Computed values

Within r2SCAN, LuPb2SbO6 (P4/mmm) is found to have an atomic volume of 14.3 Å³/atom.
intermetallic Fe7Co4Ni3 (Pm, no. 6) was studied in PBEsol, where its atomic volume equals 10.8 Å³/atom.
rock-salt ZrN (Fm-3m) was studied in revPBE (remark: without LO-TO splitting), where its highest optical phonon frequency at Γ equals 466 cm^-1.
MgSiN2 (P3m1) was studied in SevenNet-l3i5 (machine-learned potential), where its c44 equals 46.76 GPa, its polycrystalline Poisson's ratio ν (Hill average) equals 0.317, its polycrystalline longitudinal sound velocity equals 9.151 km s⁻¹, its speed of sound (shear waves, polycrystal) equals 4.739 km s⁻¹ and its ΘD (elastic) equals 705.7 K. In experiments on MgSiN2 (Pna21), the Poisson's ratio is 0.246 (powder), the longitudinal speed of sound is 10.33 km/s (polycrystal), the transverse speed of sound is 5.99 km/s (polycrystal) and the Debye temperature is 900 K (polycrystal, from elastic constants).
GeSi5 (P3m1, no. 156) was studied in GFN1-xTB (tight binding), where its computed energy gap equals 0.42 eV.
Within PBE, intermetallic Li2Ag4PtNi (R-3m, no. 166) is found to have a DOS within ~0.2 eV of EF of 0.362 states/eV per atom.
Within PBEsol, wurtzite GaP (P6_3mc, no. 186) is found to have a mass density of 4.167 g/cm^3, a mean nearest-neighbour (NN) spacing of 2.351 angstrom, an a of 3.831 angstrom, a c lattice constant of 6.315 angstrom and a shortest Ga nearest-neighbor distance of 2.351 angstrom. Experimentally, GaP (P63mc) has a = 3.842, c = 6.335 Å (nanostructure, synchrotron X-ray diffraction). Experimentally, GaP (zincblende, F-43m) has a density of 4138 kg/m³ (298 K).
Within PBEsol, ordered Zr0.125Ti0.875Si (Pmmm, no. 47) is found to have a largest Si–ligand distance in the first coordination shell of 2.849 angstrom.
Within PBEsol, ordered Sn0.25Ge0.75Te (Cm, no. 8) (+2.4% biaxial strain in the (001) plane, other dimensions held) (remark: doubtful) is found to have a direction-averaged hole mass mh (harmonic mean) of 0.117 m_e and a strain energy Es of 8.452 meV per atom.
Within PBEsol, HgFeAl4S8 (mercury iron aluminum sulfide) (F-43m, no. 216) is found to have an a of 10.11 angstrom, a mass density of 3.994 g/cm^3 and a mean nearest-neighbour (NN) spacing of 2.374 angstrom.
AgPb3 (I4/mmm) (-1.5% biaxial strain in the (100) plane) was studied in PET-OMat-S (machine-learned potential), where its strain energy Es equals 0.226 meV per atom and its mean in-plane stress (negative in compression) equals -0.053 GPa.
Within PBE, Zr2As3PS12 (Pm, no. 6) is found to have an a of 7.146 angstrom, a unit cell dimension b of 9.627 angstrom, a c lattice constant of 7.375 angstrom, a mass density of 2.694 g/cm^3, a mean nearest-neighbour (NN) spacing of 2.186 angstrom and an angle between the a and c axes of the conventional cell of 91.57 degrees.
Within vdW-DF-cx, CsCl-type TiCu is found to have a magnetic moment of 0.45 μB per atom.
Within HSE06, ordered Hf0.25Ti0.25Zr0.5O2 (P-42m, no. 111) is found to have a computed energy gap of 5.07 eV.
HfZrC2O8 (I-4m2) (at 6 GPa) was studied in PBEsol, where its computed energy gap equals 4.37 eV.
Cu2CdGeO4 (I4mm, no. 107) (on the lattice of Cu2CdSnO4) was studied in PBEsol, where its DOS within ~0.2 eV of EF equals 0.384 states/eV per atom.
Within MACE-MPA-0+D3(BJ) (machine-learned potential), 1T-SnSe2 (P-3m1) (-1.5% uniaxial strain along [0001]) is found to have a lowest zone-centre optic mode frequency (negative when imaginary) of 118.8 cm^-1.
Within EAM (force field), intermetallic TaNiAl2 (I4/mmm, no. 139) (remark: doubtful: it relaxed to a cell whose proportions differ from the given one's by over 8%; without LO-TO splitting) is found to have a highest optical phonon frequency at Γ of 312 cm^-1.
Within rev-vdW-DF2, WSeTe (P-6m2, no. 187) (-1% biaxial strain in the (0001) plane) is found to have a computed minimum direct band gap of 0.778 eV.
Within PBE, wurtzite InN (-2.25% biaxial strain in the (11-20) plane) is found to have a strain energy Es of 10.35 meV per atom and a mean in-plane stress (negative in compression) of -4.493 GPa.
ordered ZnSnP1.5As0.5 (C2, no. 5) was studied in PET-MAD-S 1.6 (machine-learned potential), where its atomic volume equals 23.3 Å³/atom.
VTaSi4 (vanadium tantalum silicide) (C2/m, no. 12) was studied in r2SCAN, where its ΔEf equals -0.35 eV per atom.
Within PBE+U, ZrSiO4 (F-43m, no. 216) is found to have an atomic volume of 23.9 Å³/atom. In the lab, ZrSiO4 (I41/amd) shows a volume of 10.86 Å³/atom (diffraction).
YLaO3 (P3m1) was studied in PBE, where its ΔEf equals -3.42 eV per atom.